{"compound": "Bi2MnTe4", "space_group": "R-3m", "method": "rVV10", "computed minimum direct band gap [eV]": 0.49, "experiment": "band gap 0.17 eV (single crystal, 30 K, infrared interband onset)"}
{"compound": "rynersonite (calcium metatantalate)", "method": "revPBE", "remark": "of the electrons alone, at long wavelengths", "refr. index": 2.20, "birefringence": 0.214}
{"compound": "monoclinic Ba2B6O13H4", "space_group": "No. 4", "method": "GGA-PBE", "volume per atom [Å³ per atom]": 10.3, "experiment": "volume 9.86 Å³/atom (296 K, diffraction)"}
{"compound": "ilmenite NiTiO3", "space_group": "R-3", "method": "MS2", "volume per atom [Å³ per atom]": 10.0, "experiment": "volume 10.11 Å³/atom (diffraction)"}
{"compound": "monoclinic CuBa2TeO6", "space_group": "No. 12", "method": "GGA-PBEsol", "remark": "in its own antiferromagnetic order", "net magnetization [μB per atom]": 0.00}
{"compound": "rhombohedral indium hydroxide (In(OH)3)", "space_group": "No. 148", "method": "revPBE", "lattice constant a [Å]": 11.593, "unit-cell edge length c [Å]": 7.024}
{"compound": "orthorhombic CsErZnTe3 (cesium erbium zinc telluride)", "space_group": "No. 63", "method": "r2SCAN+rVV10", "volume per atom [Å³ per atom]": 35.0, "experiment": "volume 35.01 Å³/atom (153 K, diffraction)"}
{"compound": "TiP-type molybdenum monocarbide", "method": "r2SCAN+D4", "E_form [eV/atom]": 0.04, "experiment": "MoC (phase not stated): formation enthalpy -28.5 kJ/mol (298.15 K)"}
{"compound": "chalcopyrite AGSe", "method": "r2SCAN+D4", "E_form [eV/atom]": -0.53, "experiment": "formation enthalpy -239.4 kJ/mol, or -0.6203 eV/atom (298 K, EMF)"}
{"compound": "CuSO4·5H2O", "space_group": "P-1", "method": "r2SCAN+rVV10", "lattice constant a [Å]": 5.948, "unit cell dimension b [Å]": 6.005, "unit-cell edge length c [Å]": 10.464, "interaxial angle alpha [degrees]": 77.26, "crystallographic angle β [degrees]": 82.44, "unit cell angle ∠(a, b) [degrees]": 72.66, "experiment": "a = 5.968, b = 6.096, c = 10.637 Å (single crystal, 100 K, single-crystal X-ray diffraction, on the paper's own axes)"}
{"compound": "magnesite (magnesium carbonate)", "space_group": "No. 167", "method": "revPBE", "orientation-averaged shear modulus G [GPa]": 56.8, "tensile modulus (isotropic) [GPa]": 142, "aggregate Poisson's ratio": 0.247, "single-crystal elastic constant C11 [GPa]": 217, "single-crystal elastic constant C12 [GPa]": 64.6, "single-crystal elastic constant C13 [GPa]": 44.5, "experiment": "shear modulus 67.93 GPa (calcite type, 298 K, Hill average of single-crystal stiffnesses, ultrasonic pulse), Young's modulus 169.7 GPa (magnesite), Poisson's ratio 0.25, C11 259 GPa (magnesite), C12 75.6 GPa (magnesite, 298 K), C13 58.8 GPa (ultrasonic)"}
{"compound": "rock-salt YSb", "space_group": "Fm-3m", "method": "r²SCAN", "bulk elastic modulus [GPa]": 64, "experiment": "bulk modulus 58 GPa"}
{"compound": "beta-brass (ZnCu)", "space_group": "No. 221", "method": "vdW-DF2", "E_form [eV/atom]": -0.02, "experiment": "formation enthalpy -24.1 kJ/mol (ordered)"}
{"compound": "rhombohedral boron subphosphide (B6P)", "space_group": "No. 166", "system": "on the r2SCAN structure", "method": "r2SCANh", "computed energy gap [eV]": 3.19, "experiment": "band gap 3.3 eV (300 K, indirect)"}
{"compound": "wurtzstannite copper cadmium germanium sulfide", "method": "revTPSS", "lattice constant a [Å]": 7.722, "unit cell dimension b [Å]": 6.542, "unit-cell edge length c [Å]": 6.300, "experiment": "a = 7.705 Å (powder X-ray diffraction, on the paper's own axes)"}
{"compound": "monoclinic Re4Si7 (rhenium silicide)", "space_group": "No. 8", "method": "HSE", "volume per atom [Å³ per atom]": 13.6}
{"compound": "V5Si3", "space_group": "I4/mcm", "method": "PBE+D3", "volume per atom [Å³ per atom]": 12.5, "experiment": "volume 13.21 Å³/atom (diffraction)"}
{"compound": "CeCu2Si2", "space_group": "I4/mmm", "method": "revTPSS", "orientation-averaged shear modulus G [GPa]": 83.5, "tensile modulus (isotropic) [GPa]": 207, "aggregate Poisson's ratio": 0.238, "single-crystal elastic constant C11 [GPa]": 237, "single-crystal elastic constant C12 [GPa]": 58.7, "single-crystal elastic constant C13 [GPa]": 95.8}
{"compound": "beta-potassium borohydride", "method": "revTPSS", "E_form [eV/atom]": -0.41, "experiment": "KBH4 (Fm-3m): formation enthalpy -227.4 kJ/mol (298 K)"}
{"compound": "cementite (iron carbide)", "method": "revPBE", "volume per atom [Å³ per atom]": 9.7, "experiment": "volume 9.68 Å³/atom (180 K, diffraction)"}
{"compound": "cubic strontium hexaboride (SrB6)", "space_group": "No. 221", "method": "HSE", "E_form [eV/atom]": -0.48, "experiment": "formation enthalpy -50.4 kcal/mol (298 K)"}
{"compound": "orthorhombic NbSbO4", "space_group": "No. 33", "method": "HSE06+D3", "remark": "of the electrons alone, at long wavelengths", "refr. index": 2.31, "birefringence": 0.0489, "experiment": "refractive index 2.42 (stibiocolumbite, at 589 nm, least principal value)"}
{"compound": "trigonal bismuth telluroiodide (BiTeI)", "space_group": "No. 156", "system": "on the r2SCAN+rVV10 structure", "method": "G₀W₀@r2SCAN, plus r2SCAN's shift by spin-orbit coupling", "computed minimum direct band gap [eV]": 0.75, "experiment": "BiTeI (P-3m1): band gap 0.38 eV"}
{"compound": "rhombohedral CuSiO3·H2O", "space_group": "No. 148", "method": "revPBE+D3", "orientation-averaged shear modulus G [GPa]": 38.4, "tensile modulus (isotropic) [GPa]": 100, "aggregate Poisson's ratio": 0.307, "single-crystal elastic constant C11 [GPa]": 142, "single-crystal elastic constant C12 [GPa]": 65.2, "single-crystal elastic constant C13 [GPa]": 53.6}